Computed values

## Sb2TeSe in P3m1, -1% biaxial strain in the (0001) plane
PBE+D3(BJ) results
lattice constant a: 4.150 Å
lattice constant c: 22.97 Å
density: 6.545 g/cm³
mean distance to the nearest neighbour: 2.927 Å
shortest distance from Sb to its first shell of neighbours: 2.830 Å
longest distance from Sb to its first shell of neighbours: 3.292 Å

## body-centered cubic niobium metal
revPBE results
density of states at the Fermi level: 1.550 states/eV per atom
mean Fermi velocity: 5.683 10⁵ m/s

## PbCaTi2O6 in R3m, -3% biaxial strain in the (0001) plane
DFT (PBEsol) results
lattice constant a: 5.332 Å
lattice constant c: 13.97 Å
density: 6.355 g/cm³
mean distance to the nearest neighbour: 1.979 Å
shortest distance from O to its first shell of neighbours: 1.851 Å
longest distance from O to its first shell of neighbours: 2.027 Å

## Sr3Hf2SnO9 in P4/mmm, at 2.5 GPa
r2SCAN meta-GGA results
change in volume: -1.373 %

## Mo4S7Se in P3m1
PBE+D3(BJ) results
volume: 17.5 Å³ per atom

## gamma-InSe in R3m, +3% uniaxial strain along [0001], other dimensions held
PET-OMat-S+D3(BJ) (machine-learned potential) results
remark: without LO-TO splitting
highest zone-center phonon: 219 cm⁻¹
lab value: unstrained InSe (gamma (layered), R3m): highest zone-centre phonon = 227 cm⁻¹ (Raman)

## SnSiO4 in P2, -0.8% biaxial strain in the (100) plane
DFT (PBEsol) results
energy relative to the unstrained cell: 0.402 meV/atom
mean in-plane stress, positive in tension: -0.410 GPa

## rhombohedral BiAlO3, -1% biaxial strain in the (0001) plane
DFT (PBEsol) results
volume: 10.8 Å³ per atom